Calculated properties

crystal & space group & system & expt. & functional & remark & result \\
\hline
HfZr2TiO8 & C222 & - & - & LDA & - & calculated smallest valence-to-conduction band gap at the same k-point 2.935 eV \\
GaAl2As3 & Imm2 & +3% biaxial strain in the (001) plane & - & PBEsol & - & mean atomic volume 24 A^3/atom \\
Cs3As & P6_3/mmc & - & - & PBE & doubtful: it relaxed to a cell whose proportions differ from the given one's by over 8% & calculated bandgap energy 0.0 eV \\
rhombohedral KNbO3 & - & - & highest zone-centre phonon = 600 cm⁻¹ (A1(TO) frequency) & SevenNet-0 (machine-learned potential) & without LO-TO splitting & ω_max(Γ) 573 1/cm \\
NbReS3Te & P3m1 & - & - & MACE-MPA-0 (machine-learned potential) & doubtful: it includes the strain energy of another functional's geometry & formation energy from the elements -0.4 eV/atom \\
ZnTiRh2 & Fm-3m & - & - & r2SCAN & doubtful & density of states N(E) averaged over approximately EF ± 0.2 eV 0.134 states/eV per atom \\
SnGe2O6 & C2 & 33% unlike-species pairs, P1 ordering & - & MACE-MPA-0 (machine-learned potential) & - & total energy minus that of the C2 configuration in which 67% of pairs are unlike 10.66 meV atom⁻¹ \\
Y2ScAlO6 & I4/m & - & - & MACE-MPA-0 (machine-learned potential) & - & mean atomic volume 12 A^3/atom \\
NaMgHBr2 & P2/m & - & - & HSE06@PBE & - & calculated smallest valence-to-conduction band gap at the same k-point 5.054 eV \\
Ga2AlAs3 & Imm2 & -2% biaxial strain in the (001) plane & - & PBEsol & - & hole eff. mass (directional harmonic avg.) 0.135 m0; E_strained − E_unstrained 6.877 meV atom⁻¹; average of the two in-plane principal stresses (tension taken as positive) -2.408 GPa \\
HfZrSnS6 & P3m1 & - & - & LAK & - & effective mass of electrons 0.66 m0 \\
PdAu2Ag2Sb & P-4m2 & sheared by +4.5% between the [110] and [001] axes & - & LDA & - & mean NN distance 2.679 Å; shortest Pd–neighbor distance in the first coordination shell 2.657 Å; longest Pd bond length in the first coordination shell 2.993 Å \\